Calculations on TiO2(B) (C2/m, monoclinic) with r2SCANh yield a calculated bandgap energy of 4.1 eV. In experiments on TiO2 (C2/m), the band gap is 3.0 eV (TiO2 (B), n-type). With Boltzmann equation in r2SCAN, we obtain for SnZn2GeN4 (Pmn2_1, orthorhombic) an off-diagonal share of the lattice thermal conductivity at 300 K from r2SCAN Boltzmann transport of 0.39 %, a r2SCAN Boltzmann-transport lattice thermal conductivity anisotropy (highest/lowest direction) at 300 K of 1.21, a worst-direction phonon thermal conductivity k_ph at 300 K (Boltzmann transport, r2SCAN) of 39.21 W m-1 K-1, a mean relative spectral width of the phonon modes at 300 K from Boltzmann transport theory at the r²SCAN level of 0.57 % and an orientationally averaged κ_lat at 300 K from r2SCAN of 44.7 W m-1 K-1. Calculations on chalcopyrite MgSiAs2 with PBEsol, with the gap widened to HSE06's yield a high-frequency dielectric constant with the band gap corrected to the HSE06 value of 8.8 and a static permittivity ε_s (HSE06-corrected band gap) of 11.1. With r2SCAN+U, we obtain for KNi3P3O11 (P2_1/c, monoclinic) an elastic shear modulus of 51 GPa and a modulus of elasticity of 128 GPa. With r²SCAN, we obtain for a (100)-oriented surface of hafnium zirconium oxide (Hf7ZrO16) (P1, triclinic) a surface energy per unit area of 1.4 J m⁻². Calculations on monoclinic ScBiO3 with r2SCANh yield a V/N of 14 Å3/atom. In experiments on ScBiO3 (C2), the volume is 13.73 Å³/atom (diffraction). With r²SCAN, we obtain for barium chromium fluoride (BaCrF7) (P2_1/c, monoclinic) (remark: the magnetic order is undecided) a maximum on-site magnetic moment of 1.25 Bohr magnetons, a magnetization of 0.00 T and a lowest energy among non-FM spin configurations, referenced to FM of -1 meV per magnetic atom. With strained cells' levels (r2SCAN, without spin-orbit coupling), we obtain for rubidium telluride (Rb2Te3) (Pnma, orthorhombic) (temperature: 600, bands: hse06, carriers: electrons, doping: 19) a conduction-band deformation potential of 1.6 eV. With r2SCAN+rVV10, we obtain for the (013) surface of NaIn2Ga (Pnma) a work function of 3.9 eV. Calculations on lanthanum terbium oxide (La3TbO6) (R-3, rhombohedral) with r²SCAN yield a bulk modulus K of 125 GPa. Calculations on thorium nitride (Th3N4) (R-3m, rhombohedral) with DD-RSH-CAM with spin-orbit coupling yield a calculated lowest direct band-to-band transition energy minus band gap in DD-RSH-CAM of 0.43 eV. With Boltzmann equation in r2SCAN+rVV10, we obtain for AgCuIn2Te2Se2 (C2) an off-diagonal share of the lattice thermal conductivity at 300 K from r2SCAN Boltzmann transport of 4.54 %, a ratio of the largest to the smallest principal lattice thermal conductivity at 300 K in r2SCAN with van der Waals interactions of 1.28, a minimum over directions of the lattice thermal conductivity (LTC) at 300 K using r²SCAN with a dispersion correction of 1.82 W m-1 K-1, a mode-averaged phonon linewidth normalized by frequency at 300 K in r2SCAN with van der Waals corrections of 3.5 % and an average lattice thermal conductivity at 300 K from the Boltzmann transport equation with r2SCAN of 2.08 W m-1 K-1. With r²SCAN, we obtain for Ba2YF7 (C2/c) a calculated minimum direct band gap of 7.95 eV. With r²SCAN, we obtain for a (331)-oriented surface of zinc beryllium telluride (Zn3BeTe4) (P-43m, cubic) a surface energy per unit area of 0.5 J m⁻². Calculations on CdCN2 (R-3m, rhombohedral) with HSEsol yield an ε_s of 12. With an optimally tuned hybrid with spin-orbit coupling, we obtain for HgAs2O6 (P-31m, trigonal) a calculated bandgap energy of 3.1 eV. With an independent-particle absorption spectrum (r2SCAN+rVV10, shifted to HSE06's gap), we obtain for MgCu2SiTe4 (I-42m, tetragonal) a calculated optical absorption edge minus bandgap of 0.13 eV, a birefringence Δn at 589 nm of 0.270 and a n at 589 nm of 3.61. Calculations on scandium titanium arsenide (ScTiAs) (I4/mmm, tetragonal) with r²SCAN yield a calculated bandgap energy of 0.0 eV. Calculations on Ir2YB2C (I4/mmm, tetragonal) with r²SCAN yield a theoretical density of 11.23 g/cm^3, an E_compound − E_competing phases of 63 meV per atom, an energy of cohesion of 7.02 eV per atom and an electronic density of states at the Fermi level N(E_F) of 0.31 per eV per atom. With r²SCAN, we obtain for B20 RuGe a m_e* of 1.89 m₀. With r²SCAN, we obtain for the Y3BC3 (110) surface (P4/mmm, tetragonal) a surface energy per unit area of 1.1 J m⁻². With r²SCAN, we obtain for the Zr-Cu-Cd compound ZrCuCd2 (I4/mmm, tetragonal) a phonon-limited resistivity at 300 K along the most conductive direction (r2SCAN, with any spin-orbit correction) of 23.16 μΩ cm. With rev-vdW-DF2, we obtain for ZrSiTe (P4/nmm, tetragonal) a net magnetic moment μ of 0.0 Bohr magnetons per atom. With r²SCAN, we obtain for HfZr3C4 (R-3m) a formation enthalpy of -1.0 eV per atom. With HSE, we obtain for potassium silver sulfide (KAg3S2) (Fd-3m, cubic) a calculated minimum direct band gap of 2.37 eV. Calculations on Ca5Ga6O14 (Cmc21) with HSE yield a formation enthalpy of -2.4 eV per atom. Calculations on the perovskite-type Rh3PrB (110) surface with r²SCAN yield a surface energy per unit area of 2.0 J m⁻². Calculations on VCu3Te2Se2 (Cmm2, orthorhombic) with r2SCAN+rVV10 yield an elastic shear modulus of 24 GPa and a modulus of elasticity of 59 GPa. With r2SCAN+rVV10, we obtain for sodium thallium sulfide (NaTlS3) (Cm, monoclinic) a theoretical density of 4.26 g/cm^3 and an energy of cohesion of 3.05 eV per atom. Calculations on LaNdSe3 (Pnma) with r2SCAN+rVV10 yield a V/N of 27 Å3/atom. Calculations on cinnabar-type HgSe (P3_221, trigonal) with HSE06+D3 yield an ω_max(Γ) in HSE06 without LO-TO splitting of 226 cm⁻¹, a HSE06 Raman efficiency of the most intense line above 50 cm⁻¹ of 18349.5 10⁻⁹ per cm and steradian, a fraction of the total integrated Raman intensity in the strongest peak (HSE06) of 71 %, a HSE06 Raman efficiency summed over all non-longitudinal modes above 50 cm⁻¹ of 25794.4 10⁻⁹ per cm and steradian and an ω of the strongest Raman mode in HSE06 of 150 cm⁻¹. In the lab, HgSe (F-43m) shows a highest zone-centre phonon of 133 cm⁻¹ (90 K, Raman scattering). With r2SCAN+rVV10, we obtain for a (010)-oriented surface of Ca-La-Ir compound Ca2LaIr (Pnma, orthorhombic) a surface energy per unit area of 0.7 J m⁻².